Calculated properties

When HfMoC2 in #123 (same cell size and shape as HfTiC2) is calculated with DFT-PBEsol, the average distance from each atom to its closest neighbor is 2.231 Å and the mean distance d_avg of the 6 nearest atoms from the Mo site is 2.236 Å. We ran DFT-PBEsol on LiNaIn2Se4 in #82 and found that its ρ_calc is 4.240 g/cc, its average distance from each atom to its closest neighbor is 2.615 Å, its a-axis length is 6.302 Å, its c-axis length is 11.35 Å and its mean distance d_avg of the 4 nearest atoms from the Na site is 2.808 Å. When NaTiNBr in #160 is calculated with AM05, the mean magnitude of the group velocity on the Fermi surface is 1.519 10⁵ m/s and the maximum site-projected spin moment is 0.834 μB. When LiRuIn2 in #225 is calculated with RPBE, the average DOS within approximately ±0.2 eV of the Fermi level is 0.509 states/eV per atom and the mean magnitude of the group velocity on the Fermi surface is 6.325 10⁵ m/s. When SnWO5 in #38 is calculated with PET-OMat-S (machine-learned potential) (remark: without LO-TO splitting), the highest phonon wavenumber at q = 0 (without LO–TO splitting) is 863 cm^-1. We ran DFT-PBE on Mn3Sn in #194 and found that its net magnetization is 1.30 μB/atom. We ran DFT-PBEsol on CoNi2Si6 in #71 (at 2.5 GPa) and found that its average DOS within approximately ±0.2 eV of the Fermi level is 0.137 states/eV per atom. We ran HSE03 on a 2D sheet of NiO (biaxial in-plane strain ε = +0.75%) (remark: doubtful: the run may have ended in a false, metastable or unconverged electronic or spin state) and found that its calculated band gap Eg is 0.00 eV. When ThPb2 in P4/nmm is calculated with vdW-DF-cx, the average DOS within approximately ±0.2 eV of the Fermi level is 0.668 states/eV per atom. When NbMoTe4 in #11 is calculated with rVV10, the mean distance d_avg of the 8 nearest atoms from the Nb site is 2.908 Å. We ran PET-OMat-S (machine-learned potential) on Mn5FeSn2 in #38 and found that its enthalpy of formation is 0.08 eV per atom. When InGaAs2 in P-4m2 (on the lattice of InGaP2) is calculated with DFT-PBE, the direction-averaged hole mass mh (harmonic mean) is 0.060 m₀. When Mg3Cd in P63/mmc is calculated with DFT-PBE (remark: doubtful), the average DOS within approximately ±0.2 eV of the Fermi level is 0.312 states/eV per atom. When Cd2SSe in #38 is calculated with DFT (r2SCAN) (remark: doubtful: it includes the strain energy of another functional's geometry), the enthalpy of formation is -0.55 eV per atom. When rhombohedral Al4C3 is calculated with DFT-PBE, the V/N is 11.5 Å³ per atom. Measurements on it find a volume of 11.42 Å³/atom (diffraction). When zinc-blende GaAs in F-43m is calculated with DFT-PBE, the ρ_calc is 5.054 g/cc, the average distance from each atom to its closest neighbor is 2.490 Å, the a-axis length is 5.750 Å and the mean distance d_avg of the 4 nearest atoms from the As site is 2.490 Å. In the lab, GaAs (F-43m) shows a density of 5.32 g/cm³ (semi-insulating) and a = 5.653 Å (cubic zinc blende, XRD peak at bulk reference position).